NaCl in R3m, under biaxial strain of +3% in the (11-20) plane / PET-OMat-S+D3(BJ) (machine-learned potential) / volume 29.2 Å³/atom [experimental value: unstrained NaCl (Fm-3m): volume 22.43 Å³/atom (298 K, diffraction)]
V2AlN in P6_3/mmc / HSEsol / density of states within about 0.2 eV of the Fermi level 0.417 states/eV per atom
Au8Zn2In in C2/m / r²SCAN (remark: doubtful: the k-mesh, or the interpolation on it, may be too coarse) / lattice constant a 14.78 Å / lattice constant b 4.056 Å / lattice constant c 6.684 Å
VWB4 in Pmma / MACE-MPA-0 (machine-learned potential) / formation energy -0.43 eV/atom